MoWNbTa in No. 99 was studied in GGA-PBEsol, where its mean atomic volume equals 16.4 Å^3/atom.
ZnCd2In3P3Se3 in Cm was studied in GGA-PBEsol, where its mean atomic volume equals 25.8 Å^3/atom.
Within HSE, Nb2SbO7F in Cmmm is found to have a mean atomic volume of 11.9 Å^3/atom.
Ba2ZrSnO6 in Fm-3m was studied in r²SCAN, where its mean atomic volume equals 14.5 Å^3/atom.
Zn2Hg4Se3Te2S in No. 8 was studied in Stillinger-Weber (force field), where its mean atomic volume equals 27.3 Å^3/atom.
Pd4CaSr3P4 in No. 25 was studied in HISS, where its mean atomic volume equals 21.5 Å^3/atom.
Within HSE, RbKCs2Te4Se2 in No. 8 is found to have a mean atomic volume of 43.0 Å^3/atom.
CoCu2Al8 in C2/m was studied in GGA-PBEsol, where its mean atomic volume equals 14.8 Å^3/atom.
Within rVV10, VTi2Se6 in No. 12 is found to have a mean atomic volume of 22.5 Å^3/atom.
Within vdW-DF, CdMgCa4P2As2 in No. 8 is found to have a mean atomic volume of 26.0 Å^3/atom.
Within r²SCAN, Ag4Pt4Sc3Y in No. 8 is found to have a mean atomic volume of 18.6 Å^3/atom.
Within rVV10, HfTe3 in P21/m is found to have a mean atomic volume of 30.2 Å^3/atom.
NiAgCu2Al6 in P3m1 was studied in EAM (force field), where its mean atomic volume equals 16.6 Å^3/atom.
GaAlPt2Ag2 in No. 6 was studied in SevenNet-l3i5 (machine-learned potential), where its mean atomic volume equals 16.1 Å^3/atom.
AlY3O in No. 166 was studied in r²SCAN, where its mean atomic volume equals 21.0 Å^3/atom.
Within rVV10, SnTiHfS6 in No. 146 is found to have a mean atomic volume of 22.2 Å^3/atom.
Within PET-OMat-S (machine-learned potential), B19 AuTi in No. 51 is found to have a mean atomic volume of 17.1 Å^3/atom. In the lab, AuTi (Pm-3m) shows a volume of 17.23 Å³/atom (diffraction).
Sn4Tl4Ca4LiNa3 in No. 215 was studied in GGA-PBEsol, where its mean atomic volume equals 26.4 Å^3/atom.
Within GGA-PBEsol, Mg2SrAsP in No. 65 is found to have a mean atomic volume of 22.9 Å^3/atom.
Within PET-MAD-S 1.6 (machine-learned potential), ZnCdSn6Te8 in I4/mmm is found to have a mean atomic volume of 30.9 Å^3/atom.
RuZr2Ge2 in No. 127 was studied in PET-MAD-S 1.6 (machine-learned potential), where its mean atomic volume equals 17.5 Å^3/atom.
Within GGA-PBEsol, K2SCl6 in No. 225 is found to have a mean atomic volume of 24.9 Å^3/atom.
ReUO6 in No. 123 was studied in GAM, where its mean atomic volume equals 15.9 Å^3/atom.
NiPtY in No. 189 was studied in PET-OMat-S (machine-learned potential), where its mean atomic volume equals 17.7 Å^3/atom.
Sr3Ga2P4 in C2/c was studied in GGA-PBEsol, where its mean atomic volume equals 24.3 Å^3/atom.
Cu4Sr3BaO6 in No. 1 was studied in MACE-MPA-0+D3(BJ) (machine-learned potential), where its mean atomic volume equals 18.9 Å^3/atom.
Ga2Al2InP3As2 in No. 8 was studied in PET-MAD-S 1.6 (machine-learned potential), where its mean atomic volume equals 22.4 Å^3/atom.
Within PET-OMAD-S+D3(BJ) (machine-learned potential), Sb2Se3 in No. 14 (remark: doubtful) is found to have a mean atomic volume of 24.3 Å^3/atom. Measurements on Sb2Se3 (Pnma) find a volume of 27.09 Å³/atom (diffraction).
Within SevenNet-l3i5 (machine-learned potential), Lu8O8H7F in R3m is found to have a mean atomic volume of 11.9 Å^3/atom.
Within PET-MAD-S 1.6+D3(BJ) (machine-learned potential), SnHf2S4Se2 in No. 8 is found to have a mean atomic volume of 23.8 Å^3/atom.
Within r²SCAN, Ni3Co8 in No. 12 is found to have a mean atomic volume of 10.7 Å^3/atom.
Ga2SiSe in No. 122 was studied in MACE-MPA-0 (machine-learned potential), where its mean atomic volume equals 23.6 Å^3/atom.